Calculated properties

At the rev-vdW-DF2 level, trigonal MoVSeTe$_3$ in P3m1 (cell parameters taken from WMoSeTe$_3$) shows a largest spin moment on one atom of 0.823 μB.
At the PBE level, orthorhombic SnCa$_2$Sb in Amm2 shows a density of states within about 0.2 eV of the Fermi level of 0.563 states/eV per atom and a mean Fermi velocity of 4.783 10⁵ m/s.
According to PET-OMat-S (machine-learned potential), Sc2AlAs3 in P-6m2 has an energy of formation of -0.84 eV per atom.
At the vdW-DF-C09 level, Hf4Zr4C3N5 in Cm (+1.8% shear strain between [100] and [010]) shows a density of states within about 0.4 eV of the Fermi level of 0.261 states/eV per atom, an energy relative to the unstrained cell of 2.602 meV/atom and a shear stress of 3.859 GPa.
According to PBE, In3GaAs2Sb2 in P-4m2 (remark: doubtful) has a shear modulus (Hill average) of 20.76 GPa, a Young's modulus (Hill average) of 53.84 GPa, an elastic constant C11 of 69.56 GPa, an elastic constant C12 of 29.48 GPa, an elastic constant C13 of 33.04 GPa and an elastic constant C33 of 66.39 GPa.
According to LDA, hexagonal AgTi in P$\bar{6}$m2 (pressurized to 7.5 GPa) has a density of states within about 0.2 eV of the Fermi level of 1.145 states/eV per atom and a mean Fermi velocity of 2.845 10⁵ m/s.
According to PET-OMat-S (machine-learned potential), rhombohedral AuGaIn$_2$Sb$_4$ in R3m (remark: without LO-TO splitting) has a top optical phonon of 194 cm⁻¹.
At the EAM (force field) level, trigonal Ni$_5$Fe in P$\bar{3}$m1 (uniaxial strain ∥ [0001]: -1.2%) shows a volume of 10.9 Å³ per atom.
At the PBEsol level, hexagonal SnMgLi$_2$ in P6$_3$/mmc shows a bulk modulus of 32 GPa.
At the PET-OMAD-S (machine-learned potential) level, HfWTi2Si4 in Pm (+1% uniaxial strain along [010]) shows a volume of 14.9 Å³ per atom.
According to r2SCAN, orthorhombic Co$_3$PtSi$_4$ in Amm2 (remark: doubtful: it includes the strain energy of another functional's geometry) has an energy of formation of -0.36 eV per atom.
At the LDA level, VSnTe4 in P-3m1 shows a computed band gap of 0.00 eV.
According to PBE+D3, a 2D slab of Cd$_2$PCl (+1.6% in-plane uniaxial strain perpendicular to the shortest lattice vector) (remark: doubtful) has an electron affinity of 4.37 eV.
According to HSE03, monoclinic Ti$_2$AgNaRb$_2$O$_6$ in C2 has a computed smallest direct gap of 3.754 eV.
At the PBE level, hexagonal Mg$_2$PBr in P$\bar{6}$m2 (remark: doubtful: it includes the strain energy of another functional's geometry) shows an energy of formation of -0.22 eV per atom.
At the PW91 level, cubic PbHfO3 in Pm-3m (started as Pmmm) shows a computed band gap of 2.40 eV. In experiments on PbHfO3 (perovskite, Pbam), the band gap is 3.4 eV (optical measurement).
According to PET-OMat-S (machine-learned potential), rhombohedral ordered GaP$_{0.6}$As$_{0.4}$ in R3m has a bulk modulus of 68 GPa.
At the r2SCAN level, tetragonal BaO$_2$ in I4/mmm (uniaxial strain ∥ [110]: +1.5%) shows a hole mass (harmonic mean over directions) of 2.786 m_e, an energy relative to the unstrained cell of 1.460 meV/atom and a uniaxial stress, positive in tension of 1.831 GPa.
According to PET-OMat-S (machine-learned potential), trigonal ordered In$_{0.5}$Ga$_{0.5}$P$_{0.5}$As$_{0.5}$ in P3m1 (uniaxial strain ∥ [0001]: -3%) has a lowest optical phonon at the zone centre (negative if imaginary) of 47.52 cm⁻¹.
At the PBE level, rhombohedral Al$_5$ScN$_6$ in R3 shows a shear modulus (Hill average) of 96.73 GPa, a Young's modulus (Hill average) of 245.9 GPa, an elastic constant C11 of 327.8 GPa, an elastic constant C12 of 137.3 GPa and an elastic constant C13 of 112.0 GPa.
According to PBE, cubic NbN in Fm$\bar{3}$m has a volume of 10.8 Å³ per atom. In the lab, it shows a volume of 10.47 Å³/atom (diffraction).
According to SevenNet-l3i5 (machine-learned potential), monoclinic Cu$_4$AgNi in Pm has an energy of formation of 0.08 eV per atom.
At the PBE+D3 level, trigonal Sn$_2$CdAu in P$\bar{3}$m1 ((10$\bar{1}$0) plane strained biaxially by +3%) shows a density of states within about 0.2 eV of the Fermi level of 0.370 states/eV per atom.
At the rigid-ion Morse (force field) level, Zr3TiO8 in P-4m2 (at 2.5 GPa) (remark: doubtful) shows a volume of 10.7 Å³ per atom.
According to PBEsol, B1 SiC has a bulk modulus of 258 GPa. Experiment gives SiC (phase not stated) a bulk modulus of 214 GPa (polycrystal, ultrasonic).
At the MS2 level, TaWCN in Pmm2 shows a density of states within about 0.2 eV of the Fermi level of 0.075 states/eV per atom.
According to rigid-ion Morse (force field), orthorhombic Ti$_3$SrBa$_2$O$_9$ in Cmmm has a volume of 12.6 Å³ per atom.
At the PBEsol level, trigonal InBN$_2$ in P3m1 (remark: without LO-TO splitting) shows a top optical phonon of 1136 cm⁻¹.
According to rev-vdW-DF2, orthorhombic ordered W$_{0.25}$Mo$_{0.75}$Te$_2$ in Pmm2 (+2% [001] uniaxial strain, lateral dimensions fixed) (remark: doubtful) has an energy relative to the unstrained cell of 3.712 meV/atom.
At the r2SCAN level, tetragonal ordered In$_{0.25}$Ga$_{0.25}$Al$_{0.5}$P in P$\bar{4}$m2 shows a volume of 21.6 Å³ per atom.
According to r2SCAN, monoclinic NiCo$_3$Si$_8$ in C2/m (uniaxial strain ∥ [010]: +1%) has a density of states within about 0.4 eV of the Fermi level of 0.264 states/eV per atom, an energy relative to the unstrained cell of 0.924 meV/atom and a uniaxial stress, positive in tension of 2.316 GPa.
At the PBE level, ZnAl2 in P-3m1 shows a density of states within about 0.2 eV of the Fermi level of 0.346 states/eV per atom and a mean Fermi velocity of 12.82 10⁵ m/s.